Computed values

Q: What does PBE+D3 give for a two-dimensional (2D) nanosheet of rhombohedral Bi2Se3 (#166) (3 ML)?
A: The electron affinity is 5.10 eV.

Q: What does SCAN give for a sheet of CdBiO2Cl?
A: The electron affinity is 3.65 eV.

Q: What does DFT (PBEsol) give for a two-dimensional (2D) nanosheet of alpha-GeSe (#62) (2 ML)?
A: The electron affinity is 3.62 eV.
Measurements on GeSe (Pnma) find an electron affinity of 4.27 eV (ionisation energy less the band gap).

Task: estimate the DFT (PBEsol) result for the (100) face of cassiterite (SnO2) (9.5 Å thick layer).
Answer: electron affinity 6.44 eV
Measurements on SnO2 (P42/mnm) find an electron affinity of 4.8 eV.

Q: What does DFT (PBE) give for rhombohedral NaYS2 (11-20) (#166) (3.9 Å thick layer)?
A: The electron affinity is 2.48 eV.

Task: estimate the HSE06@PBE result for orthorhombic Ta2O5 (010) (#65) (6.5 Å thick layer).
Answer: electron affinity 3.04 eV
In the lab, Ta2O5 (phase not stated) shows an electron affinity of 3.3 eV.

Task: estimate the DFT (PBE) result for trigonal ordered Mg0.5Cd0.5S (11-20) (#156) (6.2 Å thick layer).
Answer: electron affinity 3.66 eV

Task: estimate the DFT (PBE) result for orthorhombic SrCu2O3 (100) (#65) (8.0 Å thick layer).
Answer: electron affinity 4.25 eV

Task: estimate the DFT (r2SCAN) result for a (10-10)-oriented film of K2RhF6 (~10 Å thick).
Answer: electron affinity 5.33 eV

Task: estimate the r2SCAN+D3(BJ) result for monoclinic Ga2O3 (001) (5.6 Å thick layer).
Answer: electron affinity 5.01 eV
Measurements on Ga2O3 (C2/m) find an electron affinity of 4 eV.

Task: estimate the HSE06@PBE result for monoclinic AlInGa4As6 (010) (#8) (6.1 Å thick layer).
Answer: electron affinity 4.71 eV

Q: What does HSE06@PBE give for wurtzite SiC (10-10) (film thickness: 13.4 Å, termination: H)?
A: The electron affinity is 1.90 eV.

Q: What does HSE06@PBE give for zinc-blende Si0.5Ge0.5 (110) (film thickness: 5.9 Å, termination: H)?
A: The electron affinity is 2.90 eV.

Q: What does DFT (PBE) give for rutile HfO2 (110) (13.8 Å thick layer)?
A: The electron affinity is 3.61 eV.
Experimentally, HfO2 (phase not stated) has an electron affinity of 2.5 eV.

Task: estimate the DFT-LDA result for rhombohedral ordered Ga0.8Al0.2P (11-20) (#160) (5.8 Å thick layer).
Answer: electron affinity 5.17 eV

Q: What does PBE+D3 give for rhombohedral ordered Ga0.5Al0.5Sb (11-20) (#160) (8.7 Å thick layer)?
A: The electron affinity is 4.04 eV.